{"formula": "CoRhTiGe", "sg": "R3m, no. 160", "xc": "PBEsol", "E_f [eV atom⁻¹]": -0.61}
{"formula": "Sn2CoLa6", "sg": "P-62m, no. 189", "case": "+1.5% equibiaxial strain in (0001)", "xc": "PBEsol", "volume [Å^3/atom]": 29.3}
{"formula": "rock-salt HfN", "sg": "Fm-3m, no. 225", "xc": "HSE06", "single-crystal elastic constant C44 [GPa]": 129.8, "Hill-averaged Poisson ratio": 0.254, "speed of sound (longitudinal, polycrystalline) [km s⁻¹]": 6.085, "polycrystalline transverse sound velocity [km s⁻¹]": 3.495, "elastic Debye temperature θD [K]": 511.2, "measured": "C44 = 150 GPa (295 K, neutron scattering), Poisson's ratio = 0.25 (cubic), Debye temperature = 291 K (NaCl type, 298 K, diffraction, X-ray Debye-Waller factors)"}
{"formula": "CsNa2PO4", "sg": "I-42m", "xc": "PET-MAD-S 1.6 (machine-learned potential)", "compression modulus [GPa]": 51}
{"formula": "PbHgSTe", "sg": "R3m, no. 160", "xc": "B3PW91", "volume [Å^3/atom]": 35.8}
{"formula": "Zn6Au2PdTa3", "sg": "Cmmm, no. 65", "xc": "PET-OMat-S (machine-learned potential)", "volume [Å^3/atom]": 15.9}
{"formula": "SnRb2H5F", "sg": "I4mm, no. 107", "xc": "PET-OMat-S (machine-learned potential)", "volume [Å^3/atom]": 18.5}
{"formula": "Mg6Ba5", "sg": "P-6m2, no. 187", "xc": "r2SCAN", "volume [Å^3/atom]": 40.5}